## K2CdGeSe4 (I-4), (100) surface, 7.5 Å film
HISS results
computed direct gap E<sub>g</sub>,dir: 2.822 eV

## CaCl<sub>6</sub>SbTl (P312)
DFT-r2SCAN results
computed direct gap E<sub>g</sub>,dir: 3.606 eV

## Al<sub>2</sub>Ba<sub>3</sub>O<sub>9</sub>Sn (P-3m1)
LAK results
remark: doubtful: it includes the strain energy of another functional's geometry
E<sub>f</sub>: -2.66 eV atom⁻¹

## KRhTe<sub>2</sub> (P-3m1), Ru<sub>Rh</sub> defect, 1 in 9
DFT-PBEsol results
cell spin magnetic moment: 0.977 μ_B
maximum local spin moment: 0.301 μ_B

## La<sub>2</sub>NiY (P4mm), Pt<sub>Ni</sub> defect, 1 in 8
DFT-r2SCAN results
a: 3.516 angstrom
unit cell dimension c: 9.314 angstrom
doped-site bond distance d<sub>avg</sub>, averaged over the 8 nearest neighbours: 3.037 angstrom
ΔV<sub>atom</sub>/V<sub>atom</sub>: 0.273 %

## AlCuMg<sub>2</sub>Se<sub>4</sub> (I-42m), Fe<sub>Mg</sub> defect, 1 in 8
DFT-PBEsol results
remark: doubtful
computed widest band gap in the vicinity of the Fermi level: 0.532 eV

## Mo<sub>3</sub>TaTi (Fmm2), (010) facet, 9.1 Å film
EAM (force field) results
E<sub>surf</sub>: 1.99 J/m2

## Ba<sub>3</sub>NaO<sub>9</sub>Ru<sub>2</sub> (P-3m1), neutral C<sub>i</sub> defect, 30-atom cell, from the pure elements
DFT-r2SCAN results
remark: doubtful
defect formation energy: 1.11 eV

## IrMo<sub>3</sub> (Pm-3n), Ta<sub>Mo</sub> defect, 16.7% Ta
rMS-RPBEl results
density of states N(E) averaged over approximately E<sub>F</sub> ± 0.4 eV: 1.027 states/eV per atom

## Al<sub>5</sub>As<sub>3</sub>GaSb<sub>3</sub> (Pm), neutral Vac<sub>As</sub> defect (site 2 of 3), 24-atom cell, from the pure elements
DFT-PBEsol results
defect formation energy: 3.57 eV

## Cu<sub>2</sub>F<sub>8</sub>Zr (I422), (101) facet, 9.4 Å film
DFT-PBEsol results
E<sub>vac</sub> − E<sub>CBM</sub>: 7.50 eV

## FeNi4Al (C2/m), (100) surface, 11.4 Å film
DFT-PBEsol results
density of states N(E) averaged over approximately E<sub>F</sub> ± 0.2 eV: 0.919 states/eV per atom
spin polarization near E<sub>F</sub>: -39.45 %
maximum local spin moment: 2.585 μ_B

## BiO<sub>3</sub>Y (C2/c), Pb<sub>Bi</sub> defect, 1 in 8
DD-r2SCANH results
computed widest band gap in the vicinity of the Fermi level: 2.378 eV
computed electronic gap between occupied and empty levels: 2.279 eV
cell spin magnetic moment: 1 μ_B
maximum local spin moment: 0.245 μ_B
measured: BiO3Y (defective fluorite-type cubic, Fm-3m): smallest direct gap 3.6 eV (film, spectroscopic ellipsometry and optical transmission)

## MgCu2SnTe4 (P-42m), Sb substituting for Te, 1 in 16
DFT-HSE06 results
density of states N(E) averaged over approximately E<sub>F</sub> ± 0.4 eV: 0.216 states/eV per atom

## Mg4ScRh5 (P4/mmm), (110) surface, 6.6 Å film
DFT-HSE06 results
electron work function: 4.31 eV

## CoMoNi (P3m1)
vdW-DF-cx results
net magnetization: 0.26 μB/atom